SrCuSeF in No. 129 | GGA-PBEsol | volume 17.6 Å³ per atom; vs experiment: volume = 18.25 Å³/atom (diffraction)